Computed values

| Compound | Space group | System | Functional | Calculated lowest direct band-gap energy E_dir [eV] | observed |
|---|---|---|---|---|---|
| C₉H₆FeO₈ | P1̄ | at p = 0.5 GPa | HSE06+D3(BJ) | 3.683 | - |
| MgZnTe2 | Pmn21 | +2% uniaxial strain along [100] | HLE16 | 2.484 | - |
| ecandrewsite (ZnTiO₃) | - | (0001) in-plane biaxial strain of +2% | mBJ | 4.026 | unstrained ZnTiO3 (R-3): band gap 3.06 eV |
| W2S3Se | R3m | R3m order with 20% unlike pairs | DFT-LDA | 1.190 | - |
| MgTe | R3m | - | DFT (PBEsol) | 2.372 | MgTe (F-43m): band gap 3.6 eV |
| Ba₄SO₃ | P4̄3m | - | B1WC | 3.570 | - |
| ZnB2O4 | I4/m | - | DFT (PBEsol) | 4.444 | - |
| C₁₀H₈BCl₂N₂ | P1̄ | at p = 2 GPa | HSE06+D3 | 0.476 | - |